Calculated properties

When TiNb3Li4 [Im-3m] (-3% biaxial strain in the (111) plane) is calculated with DFT-PBE (remark: without LO-TO splitting), the maximum zone-center phonon frequency (no LO-TO splitting) is 532 cm^-1.

When NaGaSe2 [I4/mcm] (at the lattice parameters of NaGaTe2) is calculated with PET-OMat-S (machine-learned potential) (remark: without LO-TO splitting), the maximum zone-center phonon frequency (no LO-TO splitting) is 237 cm^-1.

We ran DFT-PBEsol on K4PbP2 [R-3m] (remark: without LO-TO splitting) and found that its maximum zone-center phonon frequency (no LO-TO splitting) is 225 cm^-1.

When ScPtSn2 [P4/mmm] is calculated with MACE-MPA-0 (machine-learned potential) (remark: without LO-TO splitting), the maximum zone-center phonon frequency (no LO-TO splitting) is 199 cm^-1.

When BaCd2P2 [P-3m1] (-0.8% biaxial strain in the (0001) plane) is calculated with DFT-PBE (remark: without LO-TO splitting), the maximum zone-center phonon frequency (no LO-TO splitting) is 246 cm^-1. Experiment gives unstrained BaCd2P2 (P-3m1) a highest zone-centre phonon of 262 cm⁻¹ (powder, Raman).

We ran Tersoff (force field) on hexagonal-diamond Ge (-2.4% equibiaxial strain in (10-10), other strain components zero) (remark: without LO-TO splitting) and found that its maximum zone-center phonon frequency (no LO-TO splitting) is 355 cm^-1. When unstrained Ge (4-layer polytype, P63/mmc) is measured, the highest zone-centre phonon is 299 cm⁻¹ (powder, Raman).

We ran DFT (LDA) on Sn2ZrTiO6 [P4mm] (remark: without LO-TO splitting) and found that its maximum zone-center phonon frequency (no LO-TO splitting) is 830 cm^-1.

We ran PET-OMat-S (machine-learned potential) on TiSiC2 [P6_3mc] (remark: without LO-TO splitting) and found that its maximum zone-center phonon frequency (no LO-TO splitting) is 765 cm^-1.